First-principles data

Formula & Symmetry & System & Method & Remark & Result & observed \\
\hline
zinc indium scandium oxide (Zn$_{2}$InScO$_{5}$) & P6$_{3}$/mmc, no. 194 & - & SevenNet-l3i5 (machine-learned potential) & - & average volume per atom 13.0 Å³ per atom & - \\
intermetallic CoPtPdMn & Pmmm, no. 47 & -0.8% strain applied along the [010] axis & MACE-MPA-0 (machine-learned potential) & - & total energy per atom referenced to zero strain 0.427 meV/atom; longitudinal stress in uniaxial tension (+) or compression (−) -1.190 GPa & - \\
lanthanum bismuth aluminum oxide (LaBiAl$_{2}$O$_{6}$) & I-42m, no. 121 & - & AM05 & - & calculated energy band gap 2.47 eV & - \\
nickel mercury fluoride (NiHgF$_{3}$) & Pm-3m, no. 221 & ferromagnetic (001) sheets with alternating magnetization & DFT (PBEsol) & - & magnetic moment 0.00 μ_B/atom & - \\
Ag1 F2 H1 & R-3m, no. 166 & - & revPBE+D3(BJ) & doubtful & hole effective mass (harmonic mean over directions) 4.816 m0 & - \\
yttrium indium nitride (Y$_{3}$In$_{5}$N$_{8}$) & Cmm2, no. 35 & +1.2% (001) biaxial strain & PET-OMAD-S (machine-learned potential) & - & total energy per atom referenced to zero strain 3.986 meV/atom; mean in-plane stress σ$_{∥}$ (positive = tensile) 3.972 GPa & - \\
ordered Al$_{0.75}$Ga$_{0.25}$Sb & P-43m, no. 215 & cell parameters taken from Al$_{3}$GaBi$_{4}$ & PBEsol0 & - & calculated lowest direct bandgap 1.714 eV & - \\
K1 La1 O6 Sc1 Ta1 & P4mm, no. 99 & - & r²SCAN+rVV10 & doubtful: it includes the strain energy of another functional's geometry & formation energy -3.43 eV per atom & - \\
Ta2O5 & Cmmm & +0.75% biaxial strain in the (001) plane & DFT (PBE) & without LO-TO splitting & highest-frequency Γ mode without LO–TO splitting 802 cm^-1 & - \\
Ca2 Ge1 O4 & P2$_{1}$/c, no. 14 & - & DFT (PBE) & - & calculated energy band gap 4.11 eV & - \\
3R-MoSe2 & R3m & +0.75% biaxial strain in the (0001) plane & LDA (VWN) & - & effective mass of electrons 0.58 m0 & MoSe2 (P63/mmc): electron mass 0.8 m_e (monolayer) \\
cubic GaN & - & - & DFT (PBE) & - & calculated energy band gap 1.54 eV & band gap 3.3 eV (zincblende, low temperature) \\
intermetallic MgLi$_{2}$ & Fd-3m, no. 227 & +2% (001) biaxial strain & DFT (PBEsol) & - & crystallographic density D$_{x}$ 1.046 g/cm^3; mean NN distance 2.908 Å; distance from magnesium to the closest atom in its first coordination shell 3.201 Å; longest Mg bond length in the first coordination shell 3.404 Å; (001) out-of-plane strain -1.671 % & - \\
cadmium chloride (CdCl$_{2}$) & Pnnm, no. 58 & - & DFT-LDA & - & calculated lowest direct bandgap 2.757 eV & CdCl2 (R-3m): band gap 6.4 eV (single crystal, near-normal-incidence reflectance) \\
Li2Be2CSe & P4mm & - & PBE+D3(BJ) & - & crystallographic density D$_{x}$ 3.178 g/cm^3; mean NN distance 2.085 Å; cell parameter a 3.325 Å; unit-cell edge length c 5.809 Å; average Se-site bond length (13 nearest neighbors) 2.734 Å & - \\
ordered Ge$_{1.5}$Si$_{1.5}$N$_{4}$ & Pm, no. 6 & -2% (010) biaxial strain & DFT (PBEsol) & - & cell parameter a 7.662 Å; cell length b 3.024 Å; unit-cell edge length c 7.672 Å; crystallographic density D$_{x}$ 4.450 g/cm^3; mean NN distance 1.746 Å; distance from nitrogen to the closest atom in its first coordination shell 1.708 Å & - \\
intermetallic GdAuSn & F-43m, no. 216 & cell parameters taken from ScAuSn & DFT (PBEsol) & - & G$_{H}$ 54.68 GPa; isotropic Young's modulus in the Voigt–Reuss–Hill (VRH) scheme 146.4 GPa; elastic constant C$_{11}$ 223.4 GPa; elastic constant C$_{12}$ 114.9 GPa; elastic constant C$_{44}$ 54.96 GPa; maximum spin magnetic moment on a single atom 6.806 Bohr magnetons & - \\
Pb2ZrTiO6 & R3m & - & LDA+U & - & calculated lowest direct bandgap 2.809 eV & - \\
Ag1 As1 I1 In1 & R3m, no. 160 & - & rev-vdW-DF2 & doubtful: it includes the strain energy of another functional's geometry & formation energy -0.23 eV per atom & - \\
strontium titanium vanadium oxide (Sr$_{2}$TiVO$_{6}$) & P4/mmm, no. 123 & -0.8% (100) biaxial strain & DFT (PBE) & - & unit-cell edge length c 3.867 Å; crystallographic density D$_{x}$ 5.210 g/cm^3; mean NN distance 2.094 Å; distance from strontium to the closest atom in its first coordination shell 2.743 Å; longest Sr bond length in the first coordination shell 2.779 Å; (100) out-of-plane strain 0.504 % & - \\
ordered In$_{0.75}$Ga$_{0.25}$Se & Cm, no. 8 & +1.2% strain applied along the [010] axis & HSE06@PBE & - & calculated energy band gap 0.76 eV & - \\
manganese phosphide (Mn$_{2}$P) & P-62m, no. 189 & - & DFT (PBEsol) & - & magnetic moment 1.18 μ_B/atom & - \\
indium aluminum gallium nitride (InAlGaN$_{3}$) & Cm, no. 8 & - & PET-MAD-S 1.6 (machine-learned potential) & - & average volume per atom 12.3 Å³ per atom & - \\
ordered GaP$_{0.4}$As$_{0.4}$Sb$_{0.2}$ & Cm, no. 8 & -1% (001) biaxial strain & HSE06@PBE & - & calculated energy band gap 1.32 eV & - \\